Calculated properties

NbMo2S3Se3 [P3m1, #156] | PBE+D3(BJ) | unit cell dimension a 3.267 Å | c-axis lattice parameter 18.16 Å | density ρ 6.113 g/cm3 | average nearest-neighbor distance 2.463 Å
ramsdellite manganese(IV) oxide, ε_biax = +3% in the (001) plane | GGA-PBE | unit cell dimension a 9.571 Å | lattice parameter b 2.956 Å | c-axis lattice parameter 4.417 Å | density ρ 4.620 g/cm3 | average nearest-neighbor distance 1.909 Å | minimum first-shell distance around O 1.899 Å; vs expt.: MnO2 (Pnma): a = 9.323, b = 2.848, c = 4.453 Å (diffraction, on the paper's own axes); unstrained MnO2 (ramsdellite, Pnma): density = 4.83 g/cm³ (measured specific gravity)
Pb4SSe2Te [Pmm2, #25] | GGA-PBEsol | unit cell dimension a 4.345 Å | lattice parameter b 12.27 Å | c-axis lattice parameter 4.369 Å | density ρ 8.174 g/cm3 | average nearest-neighbor distance 2.977 Å | minimum first-shell distance around Pb 2.895 Å
ordered Hf0.5Zr0.5O2 [Pc, #7], ε_biax = -2.4% in the (001) plane | GGA-PBEsol | unit cell dimension a 4.935 Å | lattice parameter b 4.913 Å | c-axis lattice parameter 5.332 Å | density ρ 8.574 g/cm3 | average nearest-neighbor distance 2.043 Å | minimum first-shell distance around Zr 2.012 Å